DFT results

## ScAl3C3 (P63/mmc)
r2SCAN+rVV10 results
average volume per atom: 11.5 Å³/atom
experiment: volume 11.68 Å³/atom (diffraction)

## TlCu2S2 (Pnma)
r2SCAN results
average volume per atom: 18.6 Å³/atom
experiment: TlCu2S2 (I4/mmm): volume 19.09 Å³/atom (diffraction)